| compound | space group | system | lab value | theory | result |
|---|---|---|---|---|---|
| cadmium silicon phosphide | I-42d | - | - | r2SCAN+D3 | isotropic shear modulus 42.7 GPa; isotropic Young's modulus 110 GPa; isotropic Poisson's ratio 0.287; elastic constant C11 130 GPa; elastic constant C12 61.8 GPa; elastic constant C13 69.9 GPa |
| α-zinc phosphide | P4_2/nmc | - | band gap = 1.5 eV (300 K, direct) | r2SCAN0 | computed band gap 2.04 eV |
| Eu3In2P4 | Pnnm | - | a = 6.699, b = 16.097, c = 4.271 Å (90 K, diffraction, on the paper's own axes) | PBEsol | lattice constant a 6.391 Å; lattice constant b 15.725 Å; lattice constant c 4.245 Å |
| CsCl-type GaRu | - | - | a = 3.01 Å (CsCl type) | HSEsol | lattice constant a 2.970 Å |
| lanthanum hafnium oxide pyrochlore | - | - | a = 10.792 Å (polycrystal, 295 K, synchrotron X-ray diffraction) | optB86b-vdW | lattice constant a 10.765 Å |
| Ba3Ta2Se9 | P21/c | - | a = 7.358, b = 12.374, c = 17.593 Å (monoclinic Ba3TM2Se9 type, 273 K, single-crystal XRD, on the paper's own axes) | HSE06+D3 | lattice constant a 7.222 Å; lattice constant b 12.114 Å; lattice constant c 17.342 Å; cell angle β 97.53 degrees |
| zinc gallate spinel | - | - | bulk modulus = 233 GPa (spinel) | optB88-vdW | bulk modulus 176 GPa |
| diamond cubic tin | - | - | a = 6.489 Å (alpha) | optB86b-vdW | lattice constant a 6.588 Å |
| spinel Cr2ZnSe4 | - | - | - | RPBE | formation energy -0.57 eV per atom |
| Ir2S3 | Pbcn | - | - | PBE0 | computed band gap 2.51 eV |
| CuAlTe2 | I-42d | - | - | BLYP | formation energy -0.49 eV per atom |
| marcasite-type ruthenium diarsenide | - | - | band gap = 0.8 eV (powder, 300 K, optical reflectance) | HSEsol | computed band gap 0.95 eV |
| akimotoite (magnesium metasilicate) | R-3 | - | C33 = 382 GPa (ilmenite, single crystal), C44 = 106 GPa (ilmenite structure, 298 K), C66 = 152 GPa (ilmenite, single crystal) | PBE0 | elastic constant C33 375 GPa; elastic constant C44 106 GPa; elastic constant C66 156 GPa |
| hexagonal cadmium(II) sulfide | - | - | bulk modulus = 61.4 GPa (hexagonal, single crystal, 293 K, Reuss value from single-crystal elastic constants) | r2SCAN | bulk modulus 60 GPa |
| Cu12Sb4S13 | I-43m | - | formation enthalpy = -929.8 kJ/mol, or -0.3323 eV/atom (powder, 298 K, EMF with a Cu+ solid electrolyte) | PBEsol | formation energy -0.25 eV per atom |
| covellite CuS | P63/mmc | - | volume = 16.82 Å³/atom (55 K, diffraction) | HSEsol | volume 16.5 Å³ per atom |
| ZnAs | Pbca | on the r2SCAN structure | - | DD-r2SCANH with spin-orbit coupling | computed least direct gap 1.30 eV |
| In3Ru | P4_2/mnm | - | Debye temperature = 258 K (single crystal, calorimetric, specific heat) | revPBE+D3 | longitudinal speed of sound 4.44 km/s; transverse speed of sound 2.54 km/s; Debye temperature 297 K |
| witherite (barium carbonate) | - | - | a = 6.434, b = 5.315, c = 8.904 Å (diffraction, on the paper's own axes) | SCAN | lattice constant a 6.350 Å; lattice constant b 5.320 Å; lattice constant c 8.956 Å |
| LaCuOS | P4/nmm | on the r2SCAN structure | optical gap = 3.14 eV (tetragonal, direct) | HSE06 with spin-orbit coupling | computed band gap 2.89 eV |
| SmK3As2S8 | C2/c | - | volume = 27.49 Å³/atom (220 K, diffraction) | optB86b-vdW | volume 27.0 Å³ per atom |
| AlTa4C3 | P6_3/mmc | - | bulk modulus = 261 GPa (powder, anvil cell compression) | revPBE+D3 | bulk modulus 256 GPa |
| lithium metagermanate | Cmc2_1 | - | - | r2SCANh | isotropic shear modulus 46.0 GPa; isotropic Young's modulus 115 GPa; isotropic Poisson's ratio 0.250; elastic constant C11 137 GPa; elastic constant C12 47.2 GPa; elastic constant C13 49.3 GPa |
| jalpaite (CuAg3S2) | - | - | - | r2SCAN-L | formation energy -0.13 eV per atom |